Relaxed structures from a DFT study of interstitial P in LiTaO3 (R3c)

They can include metastable forms and reference structures, such as a clean host or a free molecule. Learned potentials proposed many of the starting structures, and made any amorphous part.

A periodic cell (Li38O114PTa38, charge -3), relaxed in r2SCAN with forces of up to 0.16 eV/Å left:
191
Lattice="7.706 10.3812 4.6005 12.8434 -1.483 -4.6005 -5.1374 11.8642 -4.6005" pbc="T T T"
Li 7.709 10.363 -9.147
O 8.605 11.619 -7.552
O 8.348 8.918 -7.529
O 6.13 10.522 -7.527
Li 5.141 8.897 -6.853
Li 10.275 8.887 -6.867
Li 7.687 13.242 -6.808
Ta 10.287 14.951 -6.34
Ta 10.301 5.928 -6.152
Ta 7.684 10.347 -6.185
Ta 2.579 10.367 -6.166
O 9.251 4.592 -5.242
O 6.786 5.731 -5.206
O 4.485 7.443 -5.2
O 9.614 7.473 -5.236
O 1.567 9.045 -5.221
O 6.696 9.042 -5.232
O 11.847 9.068 -5.232
O -0.908 10.174 -5.212
O 4.223 10.156 -5.205
O 9.355 10.198 -5.244
O 1.931 11.884 -5.207
O 7.064 11.895 -5.232
O 12.192 11.89 -5.182
O 4.136 13.506 -5.231
O 9.222 13.524 -5.23
O 9.628 16.392 -5.194
O 11.813 18.017 -5.232
O 12.13 2.911 -5.144
O 11.848 5.728 -5.13
O 6.744 14.635 -5.137
Li 12.74 16.229 -5.051
O 11.595 14.497 -4.845
Li 5.167 11.875 -4.574
Li 10.27 11.921 -4.587
Li 7.721 16.308 -4.58
Li 10.277 2.987 -4.523
Li 7.693 7.427 -4.547
Li 12.826 7.407 -4.538
Li 0.019 11.861 -4.54
Li 2.564 7.423 -4.419
Ta 10.262 -0.001 -3.89
Ta 7.723 4.448 -3.881
Ta 13.02 4.39 -3.922
Ta 10.263 8.925 -3.899
Ta -2.594 13.338 -3.889
Ta 2.635 13.334 -3.877
Ta 7.795 13.349 -3.919
Ta 12.802 13.396 -3.884
Ta 15.399 17.754 -3.876
Ta 0.027 8.894 -3.848
Ta 5.11 8.858 -3.841
Ta 10.274 17.776 -3.847
O 1.332 16.425 -3.161
O 6.202 7.555 -2.976
O 8.619 -0.225 -2.919
O 5.828 1.503 -2.931
O 10.905 1.483 -2.877
O 3.578 3.107 -2.902
O 8.708 3.124 -2.918
O 6.069 4.226 -2.936
O 11.223 4.186 -2.923
O 8.396 5.972 -2.931
O 13.256 6.033 -2.9
O 1.056 7.629 -2.923
O 11.215 7.631 -2.88
O 3.511 8.62 -2.87
O -1.64 8.681 -2.901
O 8.618 8.716 -2.946
O 13.774 8.686 -2.924
O 0.657 10.442 -2.918
O 5.797 10.39 -2.901
O 10.928 10.425 -2.916
O 16.059 10.461 -2.942
O -1.562 12.028 -2.93
O 3.582 11.967 -2.93
O 8.724 12.002 -2.905
O 13.854 12.007 -2.908
O 6.081 13.1 -2.923
O 16.325 13.147 -2.924
O 0.939 13.162 -2.927
O 3.32 14.796 -2.864
O -1.983 14.853 -2.914
O 8.38 14.87 -2.891
O 13.52 14.864 -2.866
O 16.401 16.447 -2.931
O 6.172 16.471 -2.915
O 11.264 16.483 -2.879
O 8.631 17.603 -2.887
O 13.766 17.609 -2.888
O 10.935 19.327 -2.916
O 13.636 2.975 -2.782
O 3.186 5.899 -2.827
O 11.246 13.064 -2.771
O 3.595 17.652 -2.837
Li 0.031 5.934 -2.54
Li 10.322 14.786 -2.37
Li 0.033 15.01 -2.416
Li 10.338 5.899 -2.338
Li 5.176 5.959 -2.25
Li 2.58 10.3 -2.258
Li 7.705 10.368 -2.264
Li 12.851 10.395 -2.291
Li 5.207 14.804 -2.275
Li 7.764 1.477 -2.229
Li 15.431 14.822 -2.24
O -0.705 17.036 -2.18
Li 7.722 19.279 -2.22
Li 15.426 6.383 -1.949
Ta 2.568 16.316 -1.663
Ta 5.192 2.905 -1.603
Ta -0.058 2.964 -1.579
Ta 10.331 3.013 -1.607
Ta 7.735 7.41 -1.581
Ta 12.808 7.432 -1.583
Ta 18.028 7.432 -1.604
Ta 10.286 11.84 -1.556
Ta 0 11.906 -1.59
Ta 5.179 11.872 -1.607
Ta 15.373 11.85 -1.59
Ta 7.718 16.307 -1.564
Ta 12.859 16.311 -1.588
Ta 5.152 20.734 -1.562
Ta 2.592 7.292 -1.392
O 1.184 5.921 -1.055
O 4.469 7.253 -0.822
O 1.642 2.727 -0.663
O 6.759 6.095 -0.653
O 1.476 15.066 -0.659
O 1.917 17.841 -0.659
O 1.921 0.024 -0.62
O 4.139 1.635 -0.619
O 6.828 2.709 -0.642
O 4.607 4.445 -0.632
O 9.633 4.511 -0.608
O 11.861 6.097 -0.589
O 9.383 7.222 -0.612
O 14.455 7.252 -0.581
O 1.929 8.943 -0.628
O 7.076 8.937 -0.63
O 17.342 8.943 -0.622
O 12.159 8.975 -0.612
O 4.137 10.546 -0.63
O 9.285 10.484 -0.602
O 14.411 10.516 -0.615
O 19.542 10.494 -0.629
O 6.804 11.637 -0.618
O 11.922 11.647 -0.564
O 17.051 11.649 -0.615
O 1.651 11.691 -0.629
O 4.504 13.375 -0.613
O 9.615 13.361 -0.602
O 14.769 13.388 -0.615
O 6.718 14.982 -0.612
O 11.837 14.986 -0.611
O 4.227 16.081 -0.628
O 9.351 16.119 -0.569
O 7.065 17.829 -0.593
O 4.155 19.424 -0.595
O 1.674 20.548 -0.625
Li 2.655 4.35 -0.51
Li 7.691 4.448 -0.084
Li 5.175 8.899 -0.032
Li 12.857 13.341 0.018
Li 2.534 13.376 0.043
Li 10.272 8.883 0.056
Li 15.428 8.888 0.062
Li 7.712 13.34 0.065
Li 5.136 17.776 0.06
Ta 5.127 5.932 0.708
Ta 10.304 5.937 0.723
Ta 12.834 10.348 0.73
Ta 2.577 10.414 0.68
Ta 7.739 10.364 0.723
Ta 5.103 14.839 0.701
Ta 10.283 14.8 0.708
P 2.748 6.377 0.977
O 8.611 14.532 1.626
O 5.801 7.494 1.654
O 10.965 7.478 1.68
O 8.723 9.024 1.687
O 13.843 9.037 1.697
O 3.606 9.181 1.709
O 6.081 10.193 1.685
O 11.203 10.183 1.713
O 8.357 11.873 1.688
O 6.127 13.495 1.674
O 5.785 16.357 1.674
Li 7.708 7.414 2.335
Li 5.111 11.86 2.328
Li 10.255 11.862 2.355

A periodic cell (Li38O114PTa38, charge -3), relaxed in r2SCAN:
191
Lattice="7.706 10.3812 4.6005 12.8434 -1.483 -4.6005 -5.1374 11.8642 -4.6005" pbc="T T T"
Li 7.682 10.399 -9.161
O 6.195 10.528 -7.583
O 8.611 11.69 -7.551
O 8.39 8.948 -7.537
Li 10.329 8.874 -6.945
Li 7.702 13.342 -6.86
Li 5.165 8.927 -6.849
Ta 10.315 5.992 -6.213
Ta 7.733 10.387 -6.186
Ta 10.271 14.841 -6.163
Ta 2.58 10.281 -6.008
O 4.46 10.236 -5.422
O 6.752 9.071 -5.259
O 12.194 3.009 -5.24
O 9.266 4.613 -5.234
O 6.825 5.68 -5.247
O 4.615 7.418 -5.244
O 9.623 7.487 -5.207
O 11.856 9.069 -5.193
O 9.377 10.197 -5.218
O 1.913 11.924 -5.228
O 7.07 11.913 -5.239
O 12.153 11.947 -5.219
O 4.127 13.516 -5.232
O 9.277 13.465 -5.21
O 6.789 14.613 -5.218
O 11.913 14.625 -5.177
O 9.585 16.307 -5.151
O 11.868 17.956 -5.155
O 11.868 5.74 -5.143
O -1.032 10.198 -5.093
Li 7.682 7.425 -4.698
Li 10.287 2.979 -4.582
Li 12.853 7.409 -4.604
Li 5.171 11.87 -4.632
Li 10.261 11.862 -4.551
Li 12.87 16.302 -4.573
Li -0.03 11.866 -4.543
Li 7.686 16.31 -4.517
Ta 7.767 4.449 -3.881
Ta 12.892 4.448 -3.919
Ta 0.167 8.844 -3.929
Ta 5.119 8.904 -3.905
Ta 10.304 8.911 -3.875
Ta 7.736 13.341 -3.887
Ta 12.821 13.324 -3.881
Ta -2.587 13.385 -3.901
Ta 2.56 13.385 -3.92
Ta 10.28 17.768 -3.938
Ta 15.417 17.812 -3.891
Ta 10.247 -0.033 -3.849
P 2.734 9.3 -3.668
Li 15.47 5.88 -3.3
O 6.468 7.535 -3.169
O 5.787 10.464 -2.951
O 8.643 -0.274 -2.876
O 10.926 1.503 -2.908
O 5.785 1.557 -2.929
O 3.566 3.134 -2.938
O 8.709 3.077 -2.932
O 13.842 3.116 -2.898
O 11.198 4.217 -2.921
O 6.072 4.275 -2.93
O 3.16 5.927 -2.856
O 8.454 5.908 -2.865
O 13.502 5.984 -2.908
O 11.302 7.588 -2.91
O -1.625 8.647 -2.917
O 13.772 8.715 -2.887
O 16.076 10.444 -2.921
O 0.426 10.485 -2.896
O 10.959 10.456 -2.925
O 8.713 11.998 -2.919
O 13.84 12.017 -2.916
O -1.632 12.087 -2.886
O 3.586 12.144 -2.899
O 0.917 13.15 -2.925
O 16.317 13.137 -2.928
O 6.07 13.161 -2.927
O 11.193 13.161 -2.897
O 8.344 14.841 -2.904
O -1.932 14.884 -2.92
O 3.21 14.916 -2.947
O 13.524 14.861 -2.943
O 1.005 16.461 -2.915
O 6.128 16.477 -2.927
O 11.264 16.472 -2.874
O 16.409 16.484 -2.926
O 8.622 17.504 -2.942
O 3.476 17.605 -2.929
O 13.774 17.576 -2.94
O 0.782 7.434 -2.762
O 8.724 8.77 -2.838
O 10.867 19.21 -2.767
Li 7.759 19.294 -2.627
Li 5.179 6.107 -2.425
Li 7.704 1.414 -2.264
Li 10.339 5.923 -2.267
Li 7.693 10.395 -2.272
Li 5.11 14.832 -2.279
Li 10.245 14.834 -2.255
Li -0.008 14.854 -2.29
Li -0.041 5.839 -2.213
O 4.429 8.137 -2.192
Li 12.852 10.39 -2.225
Li 15.463 14.839 -2.24
Li 2.553 10.798 -1.98
Ta 2.579 7.539 -1.775
Ta 7.705 7.434 -1.674
Ta -0.023 2.939 -1.595
Ta 5.128 3.012 -1.601
Ta 10.298 2.975 -1.603
Ta 12.877 7.409 -1.572
Ta 17.966 7.403 -1.591
Ta 10.275 11.848 -1.566
Ta -0.045 11.886 -1.591
Ta 5.172 11.892 -1.614
Ta 15.415 11.872 -1.573
Ta 2.535 16.307 -1.59
Ta 7.645 16.325 -1.575
Ta 12.89 16.256 -1.607
Ta 5.156 20.771 -1.549
O 8.823 19.338 -1.079
Li 10.341 17.773 -0.896
O 6.605 6.182 -0.665
O 7.048 8.951 -0.664
O 9.348 16.102 -0.652
O 4.104 19.429 -0.653
O 1.892 0.073 -0.646
O 4.131 1.663 -0.635
O 1.64 2.795 -0.645
O 6.779 2.801 -0.633
O 4.486 4.489 -0.594
O 9.638 4.484 -0.611
O 1.528 6.144 -0.582
O 11.858 6.098 -0.611
O 9.36 7.192 -0.631
O 12.2 8.938 -0.604
O 17.317 8.929 -0.603
O 1.933 8.964 -0.575
O 9.284 10.54 -0.597
O 14.4 10.546 -0.639
O 19.531 10.537 -0.638
O 4.097 10.608 -0.642
O 17.055 11.645 -0.607
O 1.608 11.705 -0.59
O 6.796 11.656 -0.629
O 11.927 11.674 -0.621
O 4.488 13.403 -0.63
O 9.619 13.385 -0.624
O 14.765 13.378 -0.608
O 6.692 14.948 -0.629
O 1.56 14.977 -0.624
O 11.845 14.987 -0.611
O 4.206 16.11 -0.621
O 1.922 17.842 -0.621
O 1.636 20.569 -0.614
O 14.467 7.261 -0.51
Li 5.026 8.825 -0.468
O 6.984 17.742 -0.525
O 3.887 7.12 -0.223
Li 2.555 4.502 0.014
Li 7.677 4.479 0.038
Li 7.706 13.333 0.041
Li 2.578 13.358 0.046
Li 10.269 8.89 0.056
Li 12.852 13.354 0.062
Li 5.124 17.829 0.076
Li 15.39 8.949 0.159
Ta 5.113 5.972 0.709
Ta 10.239 5.957 0.7
Ta 7.677 10.344 0.724
Ta 2.567 10.394 0.744
Ta 12.858 10.389 0.733
Ta 5.125 14.835 0.708
Ta 10.246 14.844 0.708
O 8.597 14.598 1.646
O 5.803 7.443 1.742
O 10.923 7.47 1.674
O 8.688 9.042 1.664
O 3.552 9.08 1.708
O 13.909 9.14 1.653
O 6.056 10.193 1.715
O 11.202 10.169 1.696
O 8.338 11.895 1.667
O 6.119 13.494 1.674
O 5.756 16.322 1.719
O 3.521 5.654 1.799
Li 10.268 11.86 2.322
Li 7.717 7.42 2.362
Li 5.136 11.864 2.366

A periodic cell (Li16O48PTa16, charge -1), relaxed in r2SCAN with forces of up to 0.25 eV/Å left:
81
Lattice="5.1374 -8.8982 0 -5.1374 -8.8982 0 -5.1374 -2.9661 -9.201" pbc="T T T"
Li -2.612 -16.304 -9.184
Li -5.143 -11.95 -9.171
Li -5.105 -3.014 -9.159
Ta -2.641 -10.475 -8.496
Ta -7.659 -10.407 -8.443
Ta -5.188 -5.94 -8.42
Ta -5.229 -14.881 -8.299
Li -5.261 -17.942 -7.963
O -3.915 -16.317 -7.773
O -7.102 -14.929 -7.703
O -2.113 -8.874 -7.618
O -4.21 -19.501 -7.512
O -4.463 -13.344 -7.455
O -6.706 -11.758 -7.458
O -4.261 -10.644 -7.495
O -4.219 -7.278 -7.453
O -4.546 -4.388 -7.478
O -1.633 -15.071 -7.425
O -1.599 -11.7 -7.447
O -7.016 -8.941 -7.413
Li -2.665 -4.428 -6.877
Li -2.533 -13.414 -6.777
Li -5.141 -8.907 -6.756
Ta -2.581 -7.423 -6.287
P -5.239 -16.281 -6.155
Ta -2.666 -16.443 -6.089
Ta -5.123 -11.9 -6.13
Ta -0.003 -11.806 -6.149
O -3.476 -12.105 -5.154
O -5.723 -10.372 -5.158
O -0.667 -10.292 -5.175
O -3.548 -8.727 -5.235
O -6.042 -7.665 -5.187
O -3.249 -5.845 -5.239
O -3.496 -3.156 -5.188
O -3.017 -14.786 -5.127
O -6.136 -13.193 -5.136
O -0.956 -13.14 -5.145
O -3.235 -17.835 -4.901
O -1.179 -7.354 -4.751
Li -5.176 -5.961 -4.83
Li -2.575 -10.323 -4.484
Li -2.422 -1.646 -4.462
Li 0.074 -5.751 -4.327
Ta -5.129 -8.884 -3.855
Ta 0.082 -8.93 -3.885
Ta -2.624 -4.506 -3.881
Ta -2.517 -13.354 -3.822
O -4.208 -13.567 -2.887
O -4.068 -10.22 -2.928
O -4.428 -7.375 -2.885
O 0.648 -7.359 -2.895
O -1.962 -2.919 -2.903
O -1.552 -18.021 -2.8
O -1.567 -14.709 -2.828
O 0.909 -13.528 -2.838
O -1.861 -11.868 -2.82
O 0.972 -10.231 -2.822
O -1.572 -9.179 -2.848
O -1.605 -5.712 -2.806
Li -2.506 -7.473 -2.308
Li 2.539 -7.465 -2.28
Li 0.041 -2.939 -2.224
Li 0.008 -11.852 -2.076
Ta 0.022 -14.865 -1.593
Ta 2.544 -10.461 -1.547
Ta -2.549 -10.407 -1.535
Ta -0.008 -5.938 -1.533
O -3.652 -11.711 -0.652
O 1.503 -11.681 -0.556
O -3.192 -8.884 -0.57
O 1.891 -8.857 -0.638
O -0.984 -7.295 -0.576
O -3.49 -6.194 -0.568
O 1.642 -6.165 -0.624
O -0.668 -4.425 -0.563
O -0.947 -16.154 -0.501
O -0.615 -13.401 -0.478
O -0.941 -10.654 -0.511
O -0.965 -1.706 -0.542
Li 2.537 -4.439 -0.008

A periodic cell (Li38O114PTa38, charge +3), relaxed in r2SCAN:
191
Lattice="7.706 10.3812 4.6005 12.8434 -1.483 -4.6005 -5.1374 11.8642 -4.6005" pbc="T T T"
Li 7.706 10.382 -9.169
O 8.353 8.948 -7.526
O 6.139 10.542 -7.509
O 8.623 11.642 -7.531
Li 5.194 8.879 -6.858
Li 10.259 8.895 -6.898
Li 7.714 13.325 -6.896
Ta 2.648 10.218 -6.306
Ta 10.283 5.943 -6.174
Ta 7.724 10.363 -6.183
Ta 10.284 14.779 -6.205
O 1.55 9.046 -5.255
O 4.246 10.141 -5.256
O 4.233 13.466 -5.26
O 12.184 3.026 -5.227
O 9.274 4.611 -5.226
O 6.78 5.72 -5.221
O 11.928 5.731 -5.231
O 4.486 7.466 -5.213
O 9.627 7.465 -5.212
O 11.87 8.992 -5.189
O 6.718 9.052 -5.214
O 9.374 10.164 -5.225
O 7.071 11.905 -5.225
O 12.168 11.916 -5.195
O 9.272 13.49 -5.235
O 6.797 14.623 -5.244
O 11.92 14.62 -5.221
O 9.606 16.335 -5.233
O 11.816 17.951 -5.237
O 2.042 11.769 -4.979
Li 10.267 2.948 -4.626
Li 2.579 7.407 -4.556
Li 7.694 7.402 -4.565
Li 5.197 11.778 -4.595
Li 7.675 16.303 -4.594
Li 12.813 16.328 -4.557
Li 12.855 7.379 -4.54
Li 10.244 11.867 -4.53
P 0.621 11.781 -4.184
Ta -0.09 8.727 -4.028
Ta 2.882 13.487 -3.953
Ta 10.276 -0.012 -3.876
Ta 12.897 4.442 -3.931
Ta 7.729 4.463 -3.895
Ta 5.15 8.903 -3.872
Ta -2.577 13.325 -3.888
Ta 7.689 13.314 -3.906
Ta 10.236 17.699 -3.941
Ta 15.386 17.799 -3.857
Ta 10.226 8.884 -3.845
Ta 12.855 13.392 -3.846
O 0.709 10.544 -3.12
O 0.982 12.948 -3.083
O 3.601 3.158 -2.954
O 8.615 -0.204 -2.884
O 10.923 1.539 -2.948
O 8.717 3.122 -2.932
O 13.849 3.122 -2.937
O 6.074 4.231 -2.919
O 11.205 4.28 -2.939
O 3.194 6.003 -2.932
O 8.339 5.991 -2.93
O 13.492 5.981 -2.936
O 0.993 7.611 -2.937
O 6.131 7.567 -2.922
O 11.262 7.573 -2.912
O -1.638 8.728 -2.92
O 3.489 8.711 -2.924
O 8.599 8.705 -2.907
O 13.757 8.687 -2.921
O 5.775 10.446 -2.93
O 10.915 10.423 -2.925
O 16.042 10.437 -2.934
O 8.713 12.021 -2.928
O 13.841 12.029 -2.932
O 3.609 12.072 -2.893
O 11.206 13.14 -2.92
O 6.072 13.16 -2.913
O 16.326 13.154 -2.907
O -1.906 14.863 -2.92
O 3.303 14.931 -2.891
O 8.378 14.863 -2.943
O 13.514 14.896 -2.915
O 1.015 16.465 -2.944
O 6.143 16.452 -2.94
O 11.279 16.459 -2.937
O 16.416 16.49 -2.914
O 3.469 17.585 -2.913
O 8.616 17.591 -2.919
O 13.745 17.597 -2.911
O 10.951 19.28 -2.947
O 5.721 1.446 -2.829
O -1.551 12.049 -2.846
Li 7.695 1.504 -2.471
Li 7.65 19.307 -2.384
Li -0.002 5.925 -2.278
Li 5.125 5.944 -2.272
Li 15.421 5.928 -2.295
Li 10.255 5.976 -2.279
Li 7.69 10.386 -2.256
Li 12.84 10.377 -2.323
Li 10.305 14.807 -2.26
Li 0 14.884 -2.272
Li 15.422 14.851 -2.256
Li 2.642 10.408 -2.225
Li 5.191 14.853 -2.188
Ta 10.357 3.045 -1.681
Ta -0.019 2.96 -1.571
Ta 5.151 3.022 -1.604
Ta 7.678 7.415 -1.564
Ta 12.837 7.377 -1.595
Ta 17.975 7.418 -1.567
Ta 2.586 7.451 -1.595
Ta 5.14 11.877 -1.558
Ta 10.255 11.861 -1.581
Ta 15.414 11.885 -1.595
Ta 7.735 16.221 -1.644
Ta 12.832 16.327 -1.559
Ta 5.03 20.675 -1.63
Ta 2.539 16.353 -1.544
Li 4.557 0.134 -1.41
Ta -0.087 11.861 -1.428
O 3.999 1.779 -0.694
O 1.534 14.962 -0.674
O 6.722 20.389 -0.746
O 1.98 -0.008 -0.598
O 6.793 2.686 -0.586
O 1.586 2.753 -0.572
O 4.505 4.523 -0.627
O 9.603 4.467 -0.635
O 1.568 6.1 -0.641
O 6.682 6.094 -0.621
O 11.822 6.07 -0.64
O 4.204 7.223 -0.612
O 9.334 7.177 -0.638
O 14.473 7.199 -0.61
O 12.185 8.922 -0.623
O 17.318 8.941 -0.603
O 1.912 8.972 -0.645
O 7.045 8.957 -0.624
O 9.275 10.54 -0.608
O 14.406 10.532 -0.632
O 19.519 10.533 -0.619
O 4.127 10.554 -0.625
O 17.035 11.642 -0.613
O 1.63 11.67 -0.641
O 6.803 11.669 -0.618
O 11.927 11.667 -0.629
O 4.496 13.405 -0.606
O 9.63 13.395 -0.623
O 14.755 13.384 -0.604
O 6.689 14.976 -0.636
O 11.824 14.999 -0.634
O 4.179 16.11 -0.594
O 9.346 16.11 -0.629
O 7.001 17.746 -0.607
O 1.87 17.846 -0.597
O 4.072 19.375 -0.64
O 1.637 20.559 -0.611
Li 15.407 8.885 -0.054
Li 2.578 4.433 0.008
Li 7.658 4.503 0.024
Li 5.129 8.909 0.042
Li 10.251 8.863 0.008
Li 2.569 13.348 0.023
Li 12.818 13.377 0.011
Li 5.046 17.748 0.045
Li 7.711 13.351 0.053
Ta 12.836 10.363 0.613
Ta 5.124 5.944 0.733
Ta 10.245 5.892 0.705
Ta 2.564 10.378 0.732
Ta 7.677 10.398 0.714
Ta 5.135 14.836 0.735
Ta 10.261 14.842 0.721
O 10.878 7.444 1.62
O 3.482 5.716 1.679
O 5.769 7.47 1.686
O 8.67 9.029 1.658
O 3.563 9.063 1.679
O 13.846 9.104 1.723
O 6.044 10.177 1.684
O 11.209 10.151 1.689
O 8.34 11.905 1.696
O 6.123 13.51 1.688
O 8.623 14.611 1.685
O 5.78 16.38 1.67
Li 7.653 7.399 2.323
Li 5.119 11.864 2.337
Li 10.249 11.916 2.28

A periodic cell (Li16O48PTa16, charge +3), relaxed in r2SCAN with forces of up to 0.24 eV/Å left:
81
Lattice="5.1374 -8.8982 0 -5.1374 -8.8982 0 -5.1374 -2.9661 -9.201" pbc="T T T"
Li -2.557 -16.287 -9.195
Li -2.671 -7.399 -9.179
Li -5.116 -3.022 -9.189
Ta -5.186 -14.908 -8.53
Ta -2.513 -10.352 -8.534
Ta -5.175 -5.911 -8.454
Ta -7.754 -10.347 -8.45
O -4.25 -19.461 -7.479
O -4.146 -16.159 -7.527
O -1.655 -15.063 -7.495
O -4.429 -13.336 -7.52
O -1.643 -11.697 -7.494
O -4.232 -10.457 -7.48
O -7.052 -8.851 -7.497
O -1.903 -8.836 -7.515
O -4.111 -7.223 -7.531
O -4.562 -4.354 -7.544
O -6.758 -14.981 -7.439
O -6.716 -11.695 -7.445
Li -7.811 -13.319 -7.033
Li -5.163 -8.737 -6.916
Li -2.496 -13.416 -6.843
Li 0.014 -8.888 -6.835
Ta -4.989 -11.871 -6.517
Ta -2.629 -16.331 -6.181
Ta -0.065 -11.829 -6.187
Ta -2.558 -7.487 -6.222
O -3.635 -17.64 -5.23
O -3.208 -14.794 -5.213
O -1.046 -13.192 -5.238
O -3.565 -12.08 -5.201
O -0.702 -10.323 -5.191
O -3.627 -8.738 -5.231
O -6.091 -7.703 -5.219
O -0.965 -7.585 -5.182
O -3.323 -5.923 -5.241
O -3.563 -3.242 -5.233
O -6.091 -12.984 -4.956
O -5.838 -10.572 -4.927
Li -0.194 -14.871 -4.709
Li 2.338 -10.38 -4.592
Li -2.628 -10.382 -4.532
Li 0.028 -5.949 -4.504
Ta -2.553 -13.334 -3.886
P -5.746 -11.799 -3.859
Ta -0.047 -8.888 -3.876
Ta -2.845 -4.642 -3.936
Ta -5.111 -8.761 -3.809
O -2.072 -2.866 -3.13
O -1.617 -17.976 -2.855
O -1.531 -14.678 -2.927
O -4.122 -13.703 -2.863
O -1.984 -11.794 -2.903
O 0.999 -10.18 -2.907
O 0.598 -7.374 -2.892
O -4.442 -7.261 -2.9
O -1.636 -5.702 -2.897
O 0.816 -13.461 -2.83
O -4.066 -10.031 -2.848
O -1.629 -9.063 -2.84
Li -2.618 -16.265 -2.397
Li -0.041 -11.754 -2.288
Li -2.561 -7.396 -2.186
Li -4.702 -12.092 -1.912
Ta -0.034 -5.952 -1.566
Ta -0.043 -14.814 -1.548
Ta -2.565 -10.332 -1.545
Ta 2.534 -10.323 -1.541
O -1.007 -16.182 -0.599
O -0.736 -13.314 -0.563
O -3.545 -11.659 -0.558
O 1.551 -11.706 -0.638
O -0.899 -10.583 -0.6
O 1.879 -8.849 -0.566
O -1.059 -7.247 -0.605
O 1.615 -6.161 -0.578
O -3.538 -6.117 -0.568
O -0.602 -4.366 -0.644
O -0.951 -1.717 -0.637
O -3.211 -8.831 -0.545
Li -0.052 -8.878 -0.414

A periodic cell (Li16O48PTa16, charge +5), relaxed in r2SCAN with forces of up to 0.16 eV/Å left:
81
Lattice="5.1374 -8.8982 0 -5.1374 -8.8982 0 -5.1374 -2.9661 -9.201" pbc="T T T"
Li -7.693 -16.302 -9.194
Li -2.586 -16.307 -9.196
Li -5.135 -11.878 -9.2
Ta -7.639 -10.329 -8.542
Ta -2.649 -10.347 -8.54
Ta -5.128 -6.022 -8.546
Ta -5.14 -14.83 -8.359
O -4.241 -19.365 -7.526
O -1.567 -15.037 -7.476
O -1.659 -11.786 -7.529
O -6.743 -11.637 -7.477
O -4.25 -10.598 -7.518
O -1.961 -8.917 -7.484
O -7.044 -8.818 -7.518
O -4.11 -7.284 -7.519
O -4.376 -4.446 -7.525
O -4.123 -16.111 -7.377
O -6.753 -15.068 -7.377
O -4.532 -13.314 -7.377
Li -5.181 -17.684 -7.025
Li -7.592 -13.362 -7.016
Li -2.637 -13.438 -7.027
Li -5.135 -8.897 -6.864
Ta 0.001 -11.868 -6.661
Ta -2.495 -16.381 -6.173
Ta -5.123 -11.769 -6.171
Ta -2.665 -7.448 -6.17
Li -5.135 -14.828 -5.293
O -3.099 -14.722 -5.235
O -6.252 -13.125 -5.236
O -5.8 -10.297 -5.182
O -3.592 -8.773 -5.181
O -0.927 -7.748 -5.232
O -6.023 -7.619 -5.175
O -3.531 -17.63 -5.132
O -3.528 -12.039 -5.119
O -3.229 -5.922 -5.137
O -0.793 -12.999 -5.021
O 1.374 -11.981 -5.021
O -0.589 -10.617 -5.016
Li -7.678 -10.375 -4.603
Li -2.59 -10.358 -4.604
Li -5.145 -5.955 -4.606
P -0.003 -11.862 -3.976
Ta -2.645 -13.413 -3.912
Ta -0.017 -8.8 -3.912
Ta -2.478 -4.482 -3.911
Ta -5.142 -8.895 -3.847
O 0.723 -13.143 -3.053
O -1.468 -11.856 -3.047
O 0.743 -10.598 -3.048
O -1.659 -18.059 -2.878
O -1.586 -14.644 -2.883
O -4.193 -13.511 -2.853
O -4.079 -10.198 -2.877
O -1.613 -9.107 -2.886
O 0.673 -7.411 -2.859
O -4.531 -7.322 -2.886
O -1.616 -5.774 -2.859
O -1.94 -2.942 -2.896
Li -5.105 -11.817 -2.325
Li 2.587 -7.464 -2.309
Li -2.62 -7.405 -2.314
Li 0.002 -11.863 -1.672
Ta -0.002 -5.933 -1.615
Ta -0.077 -14.825 -1.546
Ta 2.594 -10.452 -1.545
Ta -2.524 -10.324 -1.547
O -3.541 -11.708 -0.655
Li -5.137 -8.902 -0.7
O 1.903 -8.879 -0.662
O -3.506 -6.11 -0.651
O -1.016 -16.145 -0.605
O -3.194 -8.851 -0.597
O -0.994 -7.248 -0.604
O 1.629 -6.135 -0.598
O -0.646 -4.421 -0.6
O -0.933 -1.708 -0.596
O -0.626 -13.301 -0.519
O 1.557 -11.695 -0.521
O -0.931 -10.603 -0.514
